At the AM05 level, an ordered Rb₀.₅K₀.₅SbS₂(100) slab (C2) (15.2 Å thick) shows an electron affinity χ of 2.5 eV. According to DFT (LDA), ordered Hf₀.₅Zr₀.₅TaSe₄ (Cm) has a N(E) within ~0.4 eV of E_F of 0.422 states/eV per atom. At the hybrid DFT (HSE06) level, a Pb atom occupying a Sr lattice site in tetragonal SrTiO₃ (I4/mcm) (1 in every 8 substituted) shows a theoretical widest gap in the density of states around E_F of 3.393 eV and a theoretical highest occupied to lowest unoccupied eigenvalue gap of 3.393 eV. Experimentally, undoped SrTiO3 (perovskite, I4/mcm) has a band gap of 3.22 eV (single crystal, 8 K, photoluminescence). According to hybrid DFT (HSE06), a Si atom occupying an I lattice site (site 2 of 4) in NaAuI₄O₁₂ (P1) (1 in every 8 substituted) has a ΔE_sub of -4.9 eV. According to DFT (r2SCAN), a Sr₂Mn₂SnO₈(110) slab (C2/m) (15.5 Å thick) has a maximum local spin moment of 2.632 μ_B. According to DFT (r2SCAN), neutral Zn on the La site in LaCu₂Zn₂ (I4/mmm) (25 atoms per supercell) has a N(E) within ~0.4 eV of E_F of 0.538 states/eV per atom. At the HSE12s level, a layered LiMoO₂(101̄0) slab (R3̄m) (8.0 Å thick) (remark: doubtful: the cells may differ in a second way, such as a distortion that only some of them made, so their differences needn't come from the stated change) shows a N(E) within ~0.2 eV of E_F of 0.127 states/eV per atom. According to PET-MAD-S 1.6 (machine-learned potential), a neutral Al vacancy in CaIrGaAl (R3m) (52-atom cell, from the pure elements) has an E_f of 2.1 eV. According to TPSS, a Li₂SrSe₂(112̄0) slab (P3̄m1) (10.7 Å thick) has a theoretical direct band gap of 2.923 eV. According to PET-OMAD-S (machine-learned potential), the (11-20) surface of SnHgS2 (P-3m1) (5.4 Å film) has a γ_surf of 0.5 J/m2. At the PET-MAD-S 1.6+D3(BJ) (machine-learned potential) level, a Cs₂ThI₆(101̄0) slab (P3̄m1) (21.7 Å thick) shows a γ_surf of 0.1 J/m2. According to DFT (LDA), Al substituting for Sn in SnSbAs2 (R3m) (1 in 7) has a N(E) within ~0.4 eV of E_F of 0.359 states/eV per atom. At the DFT (PBEsol) level, an ordered In₀.₅Al₀.₅As₀.₅Sb₀.₅(100) slab (Pmmn) (22.5 Å thick) shows an average nearest-neighbour interatomic distance of 2.716 Å, a film thickness measured between the outermost atomic centers of 20.88 Å and a closest atom–atom distance of 2.503 Å. At the EAM (force field) level, TiCu₃Ag₅ (Imm2) shows a VRH shear modulus G of 36.99 GPa, an aggregate Young's modulus Y (VRH) of 100.7 GPa, a highest Γ-point phonon frequency of the simulation cell of 238.2 cm-1, an energy relative to the composition-weighted average of TiCu₈ and TiAg₈ in their I4/mmm forms of 41.48 meV atom⁻¹, a ν_H of 0.361 and a longitudinal sound velocity v_l (polycrystalline) of 4.317 km s⁻¹. According to HLE17, a CsRbPtC₂(112̄0) slab (P3m1) (5.5 Å thick) has an ionization energy of 1.8 eV. At the hybrid DFT (HSE06) level, a Pb atom occupying a Nb lattice site in BaNb₂O₆ (Pbam) (25% Pb doping) (remark: doubtful) shows a net magnetic moment of the simulation cell (spin only) of 1 μ_B. At the DFT (PBEsol) level, Pt₈Cu (I4/mmm) shows a C33 of 357.2 GPa, a C44 of 108.0 GPa and a ν_H of 0.358. According to DFT (r2SCAN), a Sc₃RhCu₂(101̄0) slab (P3̄m1) (11.8 Å thick) has a work function φ of 3.4 eV. According to optPBE-vdW, a (010) thin film of Ba₂InPbP (film thickness ~10 Å, plane indexed on the ordered lattice) has an electron affinity χ of 3.3 eV. At the AM05 level, Li₂TlAsS₄ (I4̄2m) shows an atomic volume of 22 Å³ per atom. At the HSE06+D3(BJ) level, HfTaTe2Se2 (P2/m) shows a N(E) within ~0.4 eV of E_F of 0.337 states/eV per atom. According to DFT (PBEsol), a EuNiSi₂(001) slab (Cmcm) (8.0 Å thick) (remark: not the ground state) has a γ_surf of 1.5 J/m2. At the hybrid DFT (HSE06) level, WMo₂O₆ (P4₂/mnm) shows a N(E) within ~0.4 eV of E_F of 0.249 states/eV per atom. At the hybrid DFT (HSE06) level, the (010) surface of Fe5Ni (C2/m) (14.6 Å film) (remark: not the ground state) shows a theoretical band gap of 0.0 eV.